Simulation summary

crystal	symmetry	system	theory	remark	volume per atom [Å^3/atom]	experiment
Sc3Hf2AlRh6	Immm	(010) in-plane biaxial strain of -2.4%	DFT-PBEsol	-	15.9	-
GaAl3P2As2	Amm2	at 2 GPa	GFN1-xTB (tight binding)	-	21.2	-
ZnIn2GeO6	R3	-	MACE-MPA-0 (machine-learned potential)	-	11.7	-
GaAl2P3	I-4m2	at 1 GPa	DFT-r2SCAN	-	20.2	-
zinc-blende CoN	-	-	DFT-PBEsol	-	9.2	-
Mo3Al5	Cmmm	-	DFT (LDA)	-	14.6	-
ZrMo2O8	P-3m1	-	optB88-vdW	doubtful: it relaxed to a cell whose proportions differ from the given one's by over 8%	14.8	ZrMo2O8 (C2/c): volume = 13.00 Å³/atom (diffraction)
In3AlSbAs3	R3m	-	LC-ωPBE+SOC	-	27.1	-
Y2ZrAs3	I4/mmm	-	HISS	-	22.7	-
Al2SSe2	Cc	-	DFT-r2SCAN	-	24.4	-
NaLa2C3O9F	P-6m2	-	r2SCAN+D3(BJ)	-	12.1	-
ZrS2	R-3m	-	vdW-DF-C09	-	22.4	-